Calculated properties

D03 Fe3Ga; MS1; DOS near E_F (about ±0.4 eV): 0.860 states/eV per atom; spin polarization P close to the Fermi level: -51.32 %; largest atomic spin magnetic moment: 2.459 μ_B; vs expt.: ordered moment 1.7 μB (for Fe)
FeCo8Ni3 (P-31m); PET-OMat-S (machine-learned potential); bulk modulus K: 157 GPa
Sc3TlB (R-3m, no. 166), substitutional selenium on the boron site, sublattice concentration 1/7; r²SCAN+D3(BJ); substitution energy E_sub: -2.7 eV
Zr3Ag5(110) surface (P4/mmm, no. 123), thickness t = 7.1 Å; PBEsol; DOS near E_F (about ±0.2 eV): 0.792 states/eV per atom
AgCu5(010) surface (Cmmm, no. 65), thickness t = 16.4 Å; r²SCAN+SOC; work function φ: 4.5 eV
Ge2Sb4SeTe7 (Pm, no. 6); r²SCAN+rVV10; lattice constant a: 7.293 Å; b: 4.212 Å; unit-cell edge length c: 14.16 Å
Co4CuPt3Ni6 (P1, no. 1); PBEsol; density ρ: 12.66 g/cm^3; average nearest-neighbor distance ⟨d_NN⟩: 2.484 Å; lattice constant a: 4.401 Å; b: 6.697 Å; unit-cell edge length c: 6.714 Å; mean bond length at the Pt site for 12-fold coordination: 2.554 Å
La6PdIn2 (P-62m); PBEsol; theoretical E_g: 0.0 eV
HfZrCTe (P63mc), neutral Hf-on-Zr antisite, 32-atom cell, from the pure elements; HSE06 (remark: doubtful: it includes the strain energy of another functional's geometry); formation energy E_f: 0.3 eV
IrPt(10-11) surface (R-3m, no. 166), thickness t = 7.1 Å; optB88-vdW (remark: doubtful: it includes the strain energy of another functional's geometry); surface energy: 2.6 J/m2
MoNi2Si3 (R3m, no. 160); r²SCAN+SOC; DOS near E_F (about ±0.4 eV): 0.454 states/eV per atom
Pt3CuAl2(110) surface (P4/mmm, no. 123), thickness t = 4.0 Å; HSE12s+SOC; theoretical E_g: 0.0 eV
Zr3Ti2Zn(110) surface (P4/mmm, no. 123), thickness t = 6.4 Å; EV93; work function φ: 3.5 eV
HfZr3NbN5 (Imm2, no. 44); PBEsol; theoretical E_g: 0.0 eV
NbAu2 (P6/mmm), Ni substituting for Au, 1 in 18; r²SCAN; DOS near E_F (about ±0.4 eV): 0.327 states/eV per atom
Sr2Ca2SbBiO(100) surface (I4mm, no. 107), thickness t = 4.8 Å; HISS+SOC; theoretical minimum direct band gap: 0.772 eV
HfPt4S4Se6 (Cm, no. 8), freestanding sheet, number of layers: 2; EV93 (remark: doubtful); E_vac − E_VBM: 5.0 eV
RhPt (I41/amd, no. 141), neutral antisite platinum on the rhodium sublattice, 32 atoms per supercell; HSE06; DOS near E_F (about ±0.4 eV): 1.190 states/eV per atom
KSnFI2 (P21/m), sheet, 2 layers; r²SCAN+rVV10; E_vac − E_VBM: 5.7 eV
SrAu10Zn2 (P-1, no. 2), neutral antisite zinc on the gold sublattice (14-fold site), 26 atoms per supercell; r²SCAN; DOS near E_F (about ±0.4 eV): 0.271 states/eV per atom
NbAuAl (I4mm, no. 107), neutral missing niobium atom, 27 atoms per supercell; PBEsol; DOS near E_F (about ±0.4 eV): 0.456 states/eV per atom
SrIrCoSi2 (I-4m2, no. 119), substitutional rhodium on the cobalt site, sublattice concentration 1/5; PBEsol; DOS near E_F (about ±0.4 eV): 0.400 states/eV per atom
WVS4 (Pmma), sheet, 2 layers; r²SCAN+D3(BJ); work function φ: 6.0 eV
Ag2SnSSe2 (Cmc21), (010) surface, 3.6 Å film; rMS-RPBEl; E_vac − E_VBM: 5.1 eV
TiGe, (001) thin film, approximately 9 Å thick; r²SCAN; work function φ: 4.0 eV
Co4NiCu (P-6, no. 174), neutral antisite cobalt on the nickel sublattice, relative to the pure elements, supercell of 36 atoms; PBEsol; formation energy E_f: 0.0 eV
Ba2Au6ZnGa (R-3m, no. 166), substitutional cadmium on the gallium site, sublattice concentration 1/4; HSE12s; DOS near E_F (about ±0.4 eV): 0.368 states/eV per atom
Zr4AlC2Sb (P-6m2, no. 187), neutral missing zirconium atom (site 2 of 2), relative to the pure elements, supercell of 32 atoms; HSE06 (remark: doubtful: it includes the strain energy of another functional's geometry); formation energy E_f: 6.0 eV
Zr8Au(100) surface (I4/mmm, no. 139), thickness t = 19.1 Å; BEEF-vdW (remark: doubtful: it includes the strain energy of another functional's geometry); surface energy: 1.9 J/m2
Cd2SnSiAs4 (I-4, no. 82); HSE06; cell volume per atom: 26 Å3/atom
CaSb2F12 (P-1, no. 2), freestanding sheet, 1 layer thick; r²SCAN+rVV10; cleavage energy: 0.3 J/m2
Ba5Sr4(100) surface (I4/mmm, no. 139), thickness t = 14.3 Å; HSE06; theoretical E_g: 0.0 eV